Simulation summary

Crystal	Space group	System	Theory	Remark	Result	expt.
trigonal HfSnS₄	P3̄m1	under uniaxial strain of -0.8% in the [112̄0] direction	r²SCAN+D3(BJ)	-	unit-cell edge length a 3.636 Å; lattice constant c 11.83 Å; crystal density 5.242 g/cm3; mean nearest-neighbour (NN) spacing 2.545 Å; distance from sulfur to the closest atom in its first coordination shell 2.533 Å; longest S bond length in the first coordination shell 2.567 Å	-
Laves phase RbBi₂	-	same cell size and shape as CsBi₂	PBE+SOC	-	calculated band gap E_g 0.00 eV	unstrained RbBi2 (Fd-3m): band gap 0 eV (a metal, no gap)
GeSe	-	two-dimensional (2D) nanosheet	DFT (LDA)	-	CBM depth below vacuum 3.60 eV	-
rhombohedral Al₃NO₃	R3̄m	under uniaxial strain of -1% in the [0001] direction	DFT-PBE	-	total energy per atom referenced to zero strain 1.303 meV atom⁻¹; uniaxial stress (+ tensile, − compressive) -4.475 GPa	-
orthorhombic ordered Hf₀.₂₅Zr₀.₅Ti₀.₂₅O₂	Pmm2	12 GPa	DFT-PBEsol	-	unit-cell edge length a 3.495 Å; b-axis length 4.923 Å; lattice constant c 6.933 Å; crystal density 7.474 g/cm3; mean nearest-neighbour (NN) spacing 2.100 Å; distance from oxygen to the closest atom in its first coordination shell 2.060 Å	-
AuSbSSe	R3m	-	MACE-MPA-0 (machine-learned potential)	without LO-TO splitting	maximum zone-center phonon frequency (no LO-TO splitting) 346 cm-1	-
trigonal Ru₂NiSi₆	P3̄m1	-	PET-OMat-S (machine-learned potential)	-	ΔH_f -0.32 eV per atom	-
hexagonal RuBC	P6̄m2	-	DFT (LDA)	-	net magnetization 0.00 μB/atom	-
osbornite (TiN)	-	under uniaxial strain of +0.8% in the [001] direction	DFT-r2SCAN	-	density of states within about 0.2 eV of the Fermi energy 0.400 states/eV per atom; mean Fermi velocity ⟨v_F⟩ 7.393 10⁵ m/s	-
SnGeO4	P-3m1	-1% biaxial strain in the (0001) plane	DFT-HSE06	-	calculated direct gap E_g,dir 3.324 eV	-
Cu8Sb3As	P4mm	-	DFT-r2SCAN	-	density of states within about 0.4 eV of the Fermi energy 0.284 states/eV per atom	-
tetragonal PdCuIn₄	I422	-	DFT-PBE	doubtful: it includes the strain energy of another functional's geometry	ΔH_f -0.19 eV per atom	-
orthorhombic PbSnTe₂	Pmma	(001)-plane biaxial strain: -0.5%	DFT-r2SCAN	doubtful	density of states within about 0.2 eV of the Fermi energy 0.069 states/eV per atom	-
rhombohedral Hf₅SiN₈	R3̄m	-	DFT-PBE	doubtful: it includes the strain energy of another functional's geometry	ΔH_f -1.50 eV per atom	-
Co9Pt2Pd	P4/mmm	-	DFT (LDA)	-	density of states within about 0.4 eV of the Fermi energy 1.208 states/eV per atom; degree of spin polarisation around E_F -49.01 %; maximum atom-resolved spin moment 1.684 μB	-
rhombohedral PbTiI₆	R3	-	vdW-DF2	-	calculated band gap E_g 0.72 eV	-
AlBr₃	-	two-dimensional (2D) nanosheet, same cell size and shape as IrBr₃	PET-OMat-S (machine-learned potential)	without LO-TO splitting	maximum zone-center phonon frequency (no LO-TO splitting) 387 cm-1	-
trigonal TaWCo	P3m1	-	EAM (force field)	without LO-TO splitting	maximum zone-center phonon frequency (no LO-TO splitting) 230 cm-1	-
monoclinic TaMo₅	P2/m	[010] axis strained by +3%, remaining dimensions unchanged	EAM (force field)	-	total energy per atom referenced to zero strain 17.12 meV atom⁻¹; uniaxial stress (+ tensile, − compressive) 11.16 GPa	-
trigonal ZrSe₂	P3̄m1	under uniaxial strain of +2% in the [11̄00] direction	GFN1-xTB (tight binding)	doubtful: it relaxed to a cell whose proportions differ from the given one's by over 8%	average volume per atom 24.7 A^3/atom	-
CdZn3S4	Pm	-0.8% biaxial strain in the (100) plane	DFT-PBEsol	without LO-TO splitting	maximum zone-center phonon frequency (no LO-TO splitting) 345 cm-1	-
Nd2CuO4-type La₂PdO₄	-	6 GPa	PET-OMat-S (machine-learned potential)	-	average volume per atom 14.4 A^3/atom	La2PdO4 (I4/mmm) at ambient pressure: volume 14.82 Å³/atom (diffraction)
orthorhombic YV₂CoH₆	Amm2	same cell size and shape as ScV₂CoH₆	DFT (LDA)	-	calculated band gap E_g 0.00 eV	-
tetragonal MoGePt	I4mm	-	DFT-PBE	-	mean Fermi velocity ⟨v_F⟩ 4.235 10⁵ m/s	-
trigonal HfZr₂CN₂	P3m1	(112̄0)-plane biaxial strain: -3%	DFT-PBE	-	density of states within about 0.2 eV of the Fermi energy 0.275 states/eV per atom; total energy per atom referenced to zero strain 38.21 meV atom⁻¹; average of the two in-plane principal stresses (tension taken as positive) -17.34 GPa	-
RbNaH2O2	Pm	-2% uniaxial strain along [001]	SevenNet-0 (machine-learned potential)	-	total energy per atom referenced to zero strain 0.648 meV atom⁻¹; uniaxial stress (+ tensile, − compressive) -0.616 GPa	-
orthorhombic Hf₂Zr₆Co₃Ni	C222	-	DFT-PBE	-	unit-cell edge length a 5.428 Å; b-axis length 8.968 Å; lattice constant c 8.996 Å	-
MoReTe₄	-	two-dimensional (2D) nanosheet	DFT-PBE	-	work function 4.41 eV	-
monoclinic CuCrV₂O₆	C2	-	PBE+U	-	average volume per atom 10.4 A^3/atom	-
tetragonal PdAg₃	I4/mmm	-	DFT-PBE	-	lowest zone-center optical phonon frequency (negative if imaginary) 113.5 cm-1	-
rhombohedral ordered Mg₀.₄Cd₀.₆O	R3m	-	DFT-PBEsol	-	ΔH_f -1.65 eV per atom	-
trigonal YGe₂SbTe₅	P3m1	(0001)-plane biaxial strain: +1.5%, cell clamped out of plane	rev-vdW-DF2	-	total energy per atom referenced to zero strain 3.875 meV atom⁻¹; average of the two in-plane principal stresses (tension taken as positive) 1.357 GPa	-